First-principles data

Ge2SiN4 [#122], +2% biaxial strain parallel to (001); PBE; atomic volume 11 Å^3/atom
PbZrO3 (lead zirconate) [#38]; PBEsol; cell length a 4.115 Å; lattice constant b 5.861 Å; unit cell dimension c 5.997 Å; crystallographic density Dx 7.955 g/cm^3; nearest-neighbor distance averaged over all atoms 2.093 Å; shortest Zr–X distance (X in the first shell) 2.013 Å; vs experimental value: a = 4.134, b = 5.89, c = 5.897 Å (diffraction, on the paper's own axes); PbZrO3 (Pbam): density = 8.3 g/cm³